First-principles data

## Pb2MnN2 (space group #139)
DFT (PBEsol) results
remark: doubtful
spin polarization P close to the Fermi level: 77.01 %

## Ti4VC5 (space group #166)
PET-OMat-S (machine-learned potential) results
formation energy from the elements: -0.8 eV per atom

## wurtzite ZnO (space group P63mc)
PET-MAD-S 1.6 (machine-learned potential) results
polycrystalline shear modulus in the Voigt-Reuss-Hill approximation: 41.11 GPa
Hill Young's modulus EH: 112.9 GPa
second-order elastic constant C11: 206.8 GPa
second-order elastic constant C12: 129.0 GPa
second-order elastic constant C13: 111.1 GPa
second-order elastic constant C33: 219.3 GPa
measured: shear modulus = 46.8 GPa (zincite, single crystal, 298 K), Young's modulus = 123.5 GPa (polycrystal, 298 K), C11 = 209.7 GPa (single crystal, 300 K), C12 = 121 GPa (wurtzite), C13 = 105.1 GPa (zincite, single crystal, 298 K), C33 = 210.9 GPa (single crystal)

## Hf8O13 (space group #148), (10-10) plane strained biaxially by -0.8%
DFT (PBE) results
theoretical Eg^dir: 0.890 eV

## GaAl2As3 (space group P3m1)
DFT (PBE) results
remark: without LO-TO splitting
highest optical phonon frequency at Γ: 360 1/cm

## Sn3Se4S2, sheet, +1% uniaxial strain in its plane, at right angles to a shortest lattice vector
DFT (r2SCAN) results
conduction-band effective mass: 0.35 m_e

## InAu2Sb3 (space group #44)
TPSS results
remark: doubtful: it includes the strain energy of another functional's geometry
formation energy from the elements: 0.1 eV per atom

## InBN2 (space group Pmmn)
DFT (LDA) results
hole effective mass (harmonic mean over directions): 0.313 m_e

## VTiTaC3 (space group #107), (001) plane strained biaxially by +1.6%
PET-OMat-S (machine-learned potential) results
strain energy: 10.10 meV/atom
average in-plane stress (σxx + σyy)/2 (tensile > 0): 9.529 GPa

## zinc-blende tin carbide (space group #216)
SevenNet-l3i5 (machine-learned potential) results
volume: 16 Å³ per atom

## Hf2Ni (space group #140)
DFT (r2SCAN) results
remark: doubtful
volume: 18 Å³ per atom
measured: volume = 17.95 Å³/atom (diffraction)

## Mg4VN4 (space group P-43m), +2.4% biaxial strain in the (001) plane, other dimensions held
MACE-MPA-0 (machine-learned potential) results
strain energy: 13.27 meV/atom
average in-plane stress (σxx + σyy)/2 (tensile > 0): 6.854 GPa

## SrPbHfTiO6 (space group #82)
DFT (PBE) results
remark: doubtful
hole effective mass (harmonic mean over directions): 1.187 m_e

## ceria (CeO2), uniaxially strained by +1% along [110]
PBE+D3(BJ) results
volume: 14 Å³ per atom
measured: unstrained CeO2 (Fm-3m): volume = 13.18 Å³/atom (298 K, diffraction)

## AuSn2 (space group #225)
DFT (LDA) results
remark: without LO-TO splitting
highest optical phonon frequency at Γ: 108 1/cm

## Ge6SSe3Te2 (space group #8)
DFT (r2SCAN) results
volume: 25 Å³ per atom

## WSe3 (tungsten triselenide) (space group #221)
PET-MAD-S 1.6 (machine-learned potential) results
polycrystalline shear modulus in the Voigt-Reuss-Hill approximation: 22.73 GPa
Hill Young's modulus EH: 62.26 GPa
second-order elastic constant C11: 176.4 GPa
second-order elastic constant C12: 31.25 GPa
second-order elastic constant C44: 7.61 GPa
Hill-averaged Poisson ratio: 0.370

## MoSSe (space group P-3m1)
PET-OMAD-S+D3(BJ) (machine-learned potential) results
volume: 17 Å³ per atom

## LaYMn2O6 (space group #164)
hybrid DFT (HSE06) results
maximum spin magnetic moment on a single atom: 3.233 μ_B

## low kalsilite (KAlSiO4), (0001) plane strained biaxially by -2%
PET-OMat-S (machine-learned potential) results
volume: 14 Å³ per atom
measured: unstrained KAlSiO4 (P63): volume = 14.32 Å³/atom (diffraction)

## SiO2 (silica) (space group #182), P = 6 GPa
HSE06@PBE results
theoretical Eg: 7.5 eV
measured: SiO2 (quartz, P3121) at ambient pressure: band gap = 9.0 eV (approximate)

## Sn4GeSi3 (space group Pm), -3% uniaxial strain along [010], other dimensions held
PET-OMAD-S (machine-learned potential) results
strain energy: 6.964 meV/atom
uniaxial normal stress (compression negative): -2.791 GPa

## WSSe, free-standing 2D crystal, +2% equibiaxial in-plane strain
GFN1-xTB (tight binding) results
hole effective mass (harmonic mean over directions): 1.093 m_e
strain energy: 9.890 meV/atom
average in-plane stress σ2D (+ tensile, − compressive): 2.457 N/m

## Co3PdPt2 (space group #156), at the lattice parameters of Co3PdNi2
DFT (PBE) results
theoretical Eg: 0.0 eV

## ordered VS1.75Se0.25 (space group #160)
SevenNet-l3i5 (machine-learned potential) results
second-order elastic constant C44: 12.76 GPa

## LiSrGaP2 (space group I-4m2)
DFT (PBEsol) results
remark: without LO-TO splitting
highest optical phonon frequency at Γ: 442 1/cm

## Mo3ReS4Se4 (space group #156), under biaxial strain of +2% in the (0001) plane, other dimensions fixed
PBE+D3(BJ) results
⟨dNN⟩: 2.451 angstrom
minimum first-shell coordination distance d_min of S: 2.376 angstrom
longest S–X distance (X = first-shell neighbor): 2.421 angstrom

## MnWO4 (space group P2/c), spins ferromagnetic
DFT (PBEsol) results
total magnetic moment per atom: 0.8 μB/atom

## rock-salt gallium arsenide (space group #225)
DFT (r2SCAN) results
volume: 19 Å³ per atom
measured: GaAs (F-43m): volume = 22.59 Å³/atom (diffraction)

## θ-dinickel silicide
DFT (LDA) results
formation energy from the elements: -0.6 eV per atom
measured: Ni2Si (δ, orthorhombic, Pnma): formation enthalpy = -33.6 kcal/mol

## Sc5In2N7 (space group #139), (110) plane strained biaxially by -2%
MACE-MPA-0 (machine-learned potential) results
strain energy: 11.97 meV/atom
average in-plane stress (σxx + σyy)/2 (tensile > 0): -8.474 GPa

## NaHg3O2 (space group Pmma)
PBE+D3(BJ) results
formation energy from the elements: -0.3 eV per atom